Computed values

At the DFT-PBE level, TiTaSi₂ in Immm (under biaxial strain of +3% in the (010) plane) shows an a of 3.678 Å, a unit cell dimension b of 4.407 Å, a lattice parameter c of 7.746 Å, a theoretical density of 7.538 g/cm3, an average nearest-neighbor distance ⟨d_NN⟩ of 2.661 Å and a shortest Si–neighbor distance in the first coordination shell of 2.651 Å. At the DFT-PBE level, Er₃V₂C₆ in P6₃/m (remark: 4f levels left out) shows a theoretical gap between occupied and unoccupied bands at the sampled k-points (may overestimate the band gap, reported as 0 below 0.1 eV) of 0.00 eV. At the GFN1-xTB (tight binding) level, Al₃P₂As in P3m1 (under biaxial strain of +2.25% in the (10-10) plane) shows an E(ε) − E(0) of 8.363 meV per atom and an average of the two in-plane principal stresses (tension taken as positive) of 2.668 GPa. At the r2SCAN+D3(BJ) level, Ga3AlB2N6 in Cm (at 2.5 GPa) shows an a of 14.33 Å, a unit cell dimension b of 2.863 Å, a lattice parameter c of 9.509 Å, a theoretical density of 4.188 g/cm3, an average nearest-neighbor distance ⟨d_NN⟩ of 1.652 Å and a shortest N–neighbor distance in the first coordination shell of 1.386 Å. At the MACE-MPA-0 (machine-learned potential) level, In₅GaN₆ in Pmm2 shows a Θ_D (elastic) of 376.8 K. At the MACE-MPA-0 (machine-learned potential) level, SnGe₃Se₃Te in P4/mmm shows a volume per atom of 25.1 Å^3/atom. According to DFT-PBE, ZrSiC₂ in P3m1 (+3% uniaxial strain parallel to [1-100]) (remark: without LO-TO splitting) has a highest-frequency Γ mode without LO–TO splitting of 822 1/cm. According to SevenNet-0 (machine-learned potential), NaLa2FeO6 in R-3 (-1% biaxial strain in the (11-20) plane) has a volume per atom of 12.8 Å^3/atom. According to DFT-PBEsol, WMo₇N₈ in P-6m2 (-0.5% uniaxial strain parallel to [0001]) has a volume per atom of 9.8 Å^3/atom. At the optB88-vdW level, PbHgS₂ in P3m1 shows an E_f of -0.42 eV per atom. At the PW91 level, Ge₂Bi₂STe₄ in Cm shows a theoretical electronic band gap of 0.21 eV. At the SevenNet-l3i5 (machine-learned potential) level, GeSiCSn in Pmn2₁ (-3% uniaxial strain parallel to [100]) shows a volume per atom of 17.0 Å^3/atom. At the DFT-PBE level, BaSrRu2O6 in Amm2 shows a distance from O to its farthest first-shell neighbor of 2.071 Å. According to DFT (LDA), rock-salt RbBr in Fm-3m (-2% uniaxial strain along [001]) has an average electron effective mass of 0.35 m₀. At the DFT-PBEsol level, HfZrNi₂Si₄ in Pm (under biaxial strain of +0.75% in the (001) plane) shows a volume per atom of 14.0 Å^3/atom. At the DFT-PBEsol level, Cs2NaYCl6 in Fm-3m (on the lattice of Cs2NaLaCl6) shows a VRH Poisson's ratio of 0.242, a longitudinal wave velocity of the polycrystalline aggregate of 2.844 km s⁻¹, a polycrystalline transverse sound velocity of 1.659 km s⁻¹ and a Θ_D (elastic) of 171.8 K. At the DFT-r2SCAN level, GeSn in Fm-3m shows a theoretical density of 6.733 g/cm3, an average nearest-neighbor distance ⟨d_NN⟩ of 2.868 Å, an a of 5.736 Å and a mean Sn-site bond distance (CN = 6) of 2.868 Å. At the DFT-PBEsol level, LaRh₂Ge₂ in I4/mmm shows an E_f of -0.94 eV per atom. According to DFT-PBEsol, W2MoO9 in Cmmm (+3% biaxial strain in the (010) plane, other dimensions held) (remark: doubtful) has an E(ε) − E(0) of 38.60 meV per atom. At the LAK level, BaCr₂Bi₂O in P4/mmm shows a theoretical electronic band gap of 0.00 eV. At the rev-vdW-DF2 level, PtMoS₄ in P2/m shows an a of 5.245 Å, a unit cell dimension b of 3.405 Å, a lattice parameter c of 6.237 Å, a theoretical density of 6.252 g/cm3, an average nearest-neighbor distance ⟨d_NN⟩ of 2.415 Å and a conventional unit cell angle β of 91.15 degrees. According to DFT-PBE, HfTi2VO8 in Pmmm (-1% uniaxial strain along [001]) has a spin polarization near the Fermi level of 92.09 %, a maximum atom-resolved spin moment of 1.008 Bohr magnetons, an E(ε) − E(0) of 1.319 meV per atom and a tension-positive uniaxial stress of -3.826 GPa. According to DFT (LDA), InGaS₂ in P-6m2 has a volume per atom of 22.8 Å^3/atom. According to DFT-PBEsol, InGa₂As₃ in P3m1 (remark: doubtful) has a theoretical density of 5.400 g/cm3. According to DFT-PBE, Sn₅Bi₃ in R3m has an electronic density of states near the Fermi level (within about 0.2 eV) of 0.499 states/eV per atom. At the DFT-PBEsol level, Al₂Se₃ in Cc shows an E_f of -0.81 eV per atom. In the lab, it shows a formation enthalpy of -1.18 eV/atom (298 K, thermochemical tables). At the PET-OMat-S (machine-learned potential) level, BaHg₂SnSe₄ in I222 shows a wavenumber of the lowest-lying optical phonon at the Brillouin zone centre (negative if imaginary) of 20.66 1/cm. According to DFT-PBE, Si₃C₂Ge in Cmc2₁ (4 GPa) (remark: doubtful) has an electronic density of states near the Fermi level (within about 0.4 eV) of 0.207 states/eV per atom. At the PBE+U level, Mn2Bi3Sb3O14 in R-3m shows a net spin moment of 0.00 μB/atom. According to HSE06@PBE, 4H-SiC has a theoretical electronic band gap of 3.19 eV. In the lab, it shows a band gap of 3.2 eV (4H, 300 K). At the DFT (LDA) level, Mo₃ReS₈ in P-6m2 (-4.5% uniaxial strain parallel to [1-100]) shows an electronic density of states near the Fermi level (within about 0.4 eV) of 0.234 states/eV per atom. At the DFT-PBE level, WMoS₄ in P-6m2 shows a theoretical electronic band gap of 0.80 eV. As measured, WMoS4 (alloy, P63/mmc) has a band gap of 1.4 eV (photoluminescence at ambient conditions).